Simulation summary

RuCo₃NiSi₁₀ (No. 8) (at p = 8 GPa) was studied in r2SCAN (remark: doubtful: the cells may differ in a second way, such as a distortion that only some of them made, so their differences needn't come from the stated change), where its electronic density of states near the Fermi level (within about 0.4 eV) equals 0.254 states/eV per atom.
Measurements on unstrained Na4FeO3 (Cc) find a volume of 14.99 Å³/atom (diffraction). Within PBEsol, Na₄FeO₃ (No. 9) (+2% axial strain in the [001] direction) is found to have a volume per atom of 15 Å³ per atom.
purple plague (AuAl2) (Fm-3m) was studied in AM05+SOC, where its electronic density of states near the Fermi level (within about 0.2 eV) equals 0.298 states/eV per atom and its mean magnitude of the group velocity on the Fermi surface equals 10.45 10⁵ m/s.
TiB (titanium monoboride) (No. 123) was studied in r2SCAN, where its electronic density of states near the Fermi level (within about 0.4 eV) equals 0.542 states/eV per atom.
In experiments on Rh (Fm-3m), the volume is 13.75 Å³/atom (diffraction). face-centered cubic rhodium metal was studied in SevenNet-l3i5 (machine-learned potential), where its volume per atom equals 14 Å³ per atom.
Within GW (G₀W₀@PBE), Ga₂Al₂PAs₃ (No. 115) (under biaxial strain of +1% in the (001) plane, other dimensions fixed) is found to have a calculated VBM–CBM gap of 1.8 eV.
Within PW91, AuCu₃Sn₄ (No. 10) (remark: doubtful: the k-mesh, or the interpolation on it, may be too coarse) is found to have an electronic density of states near the Fermi level (within about 0.2 eV) of 0.324 states/eV per atom.
Sn₄Si₄C₅Ge₃ (No. 156) (at p = 1.5 GPa) was studied in LDA, where its electronic density of states near the Fermi level (within about 0.4 eV) equals 0.146 states/eV per atom.
Within PBEsol, Pd2GeSi (P21/m) is found to have an electronic density of states near the Fermi level (within about 0.2 eV) of 0.287 states/eV per atom.
Within TPSS, Ni₂Ge (dinickel germanide) (No. 194) (at p = 6 GPa) is found to have an electronic density of states near the Fermi level (within about 0.2 eV) of 0.585 states/eV per atom.
CoFe₂Ni (No. 156) (in the unit cell of CoPd₂Ni) was studied in r2SCAN, where its electronic density of states near the Fermi level (within about 0.2 eV) equals 1.035 states/eV per atom, its mean magnitude of the group velocity on the Fermi surface equals 2.430 10⁵ m/s, its spin polarization near the Fermi level equals -73.10 % and its largest local spin magnetic moment μ_spin equals 3.006 μ_B.
Pt2Ni2SiGe3 (Pm) was studied in WC (remark: doubtful: it includes the strain energy of another functional's geometry), where its formation energy per atom equals -0.5 eV atom⁻¹.